Simulation summary

Pb3SeTe2 (space group Cmmm), at 8 GPa by DFT-r2SCAN => distance from lead to the furthest atom in its first coordination sphere 3.699 Å, change in cell volume -12.69 %
Cd3Mg2SSe4 (space group No. 160) by DFT-r2SCAN => average electron effective mass 0.17 mₑ
TiMo2 (space group No. 194) by DFT-r2SCAN => mass density 7.907 g/cm^3, mean nearest-neighbour distance 2.718 Å, unit-cell edge length a 5.266 Å, c 8.387 Å, average Mo-site bond length (first coordination sphere) 2.805 Å
BaNdMn2O5 (space group No. 123) by MS-B86bl => DOS near EF (about ±0.2 eV) 0.207 states/eV per atom, spin polarisation in the vicinity of the Fermi level 35.82 %, maximum spin magnetic moment on a single atom 3.759 μB
As2SSe2 (space group No. 12) by r2SCAN+D3(BJ) => optical reflectance for 589 nm light 44.81 %, index of refraction at 589 nm 4.429, imaginary part of the refractive index at 589 nm 1.620, imaginary part of the refractive index at 193 nm 2.043; vs experimental value: As2SSe2 (amorphous): refractive index = 2.7 (at 1550 nm)
C2HCl5 (space group No. 62), +2.4% strain applied along the [001] axis by rVV10 => directional harmonic mean hole mass ⟨1/mh*⟩⁻¹ 3.210 mₑ, energy relative to the unstrained structure 0.224 meV per atom, uniaxial stress σ (positive in tension) 0.137 GPa
Ir4Mg3Si (space group No. 139), with the lattice vectors of Ir4Zn3Si by DFT-HSE06 => B0 240 GPa
PtCuZn4 (space group No. 12) by DFT (LDA) => DOS near EF (about ±0.2 eV) 0.299 states/eV per atom
TeO2 (space group C2/c), +3% shear strain between [100] and [010] by HSE06+D3 (remark: doubtful: the k-points may have missed a band edge, or a crossing of bands) => computed smallest direct gap 4.777 eV; vs experimental value: unstrained TeO2 (alpha-TeO2 (paratellurite), P41212): smallest direct gap = 3.79 eV (powder, diffuse reflectance spectroscopy)
Fe7Ni (space group I4/mmm) by N12 => mean atomic volume 11.0 Å³ per atom
FeNb2S6 (space group No. 9) by DFT-PBEsol (remark: doubtful: it includes the strain energy of another functional's geometry) => total energy minus that of the Cm configuration in which 67% of pairs are unlike 43.77 meV per atom
Nb3AlN (space group No. 63) by r2SCAN+SOC => DOS near EF (about ±0.2 eV) 0.529 states/eV per atom